Computed values

NbMoN<sub>2</sub> [#25] | r2SCAN+SOC | density of states within about 0.4 eV of the Fermi energy 0.383 states/eV per atom
NbVO5 [Cm], (010) surface, 5.5 Å film | DFT (PBE) | ionisation energy 6.28 eV
B1 vanadium carbide, P<sub>C</sub>, 1 in 16 | DFT (PBEsol) | substitutional energy 1.25 eV
Sr2GaVO6 [Fm-3m], neutral Ga-on-V antisite, 40-atom cell, from the pure elements | DFT (r2SCAN) (remark: doubtful: it includes the strain energy of another functional's geometry) | E<sub>f</sub> 5.71 eV
TiMo<sub>3</sub>Al<sub>2</sub>C<sub>2</sub> [#156], B<sub>C</sub> (next to 3 Mo and 3 Ti), 1 in 8 | DFT (PBEsol) | density of states within about 0.4 eV of the Fermi energy 0.458 states/eV per atom
Na<sub>6</sub>SbBi [#187], Na<sub>i</sub>[0], 24-atom cell, from the pure elements | PET-OMAD-S (machine-learned potential) | E<sub>f</sub> 0.11 eV
PdSeS(010) surface [#29], 5.7 Å film | DFT (r2SCAN) | ionisation energy 5.46 eV
Ge<sub>2</sub>Sb<sub>2</sub>Se<sub>2</sub>Te<sub>3</sub> [#8] | DFT (PBEsol) | ΔH<sub>f</sub> -0.11 eV/atom
VOTe [#65] | DFT (PBE) | a 6.419 angstrom | b-axis length 10.07 angstrom | unit-cell edge length c 3.114 angstrom | crystallographic density D<sub>x</sub> 6.420 g/cc | average nearest-neighbor distance ⟨d<sub>NN</sub>⟩ 2.207 angstrom | shortest interatomic distance 1.927 angstrom
Si<sub>4</sub>C<sub>3</sub>Ge [#121], Ga<sub>Si</sub>, 1 in 16 | DFT (PBE) | substitutional energy 0.98 eV
BiSbSeTe<sub>2</sub> [#12] | PET-OMat-S+D3(BJ) (machine-learned potential) (remark: without LO-TO splitting) | ω<sub>max</sub>(Γ) 165 cm⁻¹
LaMnSi [#129] | DFT (PBE) | density of states within about 0.2 eV of the Fermi energy 0.671 states/eV per atom | spin polarization near E<sub>F</sub> -62.31 % | largest atomic spin magnetic moment 1.923 Bohr magnetons; vs experiment: ordered moment = 3.27 μB (for Mn, at 1.4 K, by neutron diffraction, on a polycrystal)
Hf4NbC5 [I4/mmm], (110) surface, 9.1 Å film | rev-vdW-DF2 (remark: doubtful: it includes the strain energy of another functional's geometry) | surface energy per unit area 2.02 J m-2
Hf3C2N [Immm], (010) surface, 6.8 Å film | DFT (PBEsol) | density of states within about 0.2 eV of the Fermi energy 0.242 states/eV per atom
CaCd<sub>2</sub>As<sub>2</sub>(11-20) surface [#164], 6.7 Å film | DFT (PBE) | computed E<sub>g</sub> 0.19 eV
ordered Ga<sub>0.4</sub>Al<sub>0.6</sub>(010) surface [#12], 5.9 Å film | DFT (PBE) | average nearest-neighbor distance ⟨d<sub>NN</sub>⟩ 2.821 angstrom | distance between the top and bottom atomic planes of the slab 4.603 angstrom | shortest interatomic distance 2.788 angstrom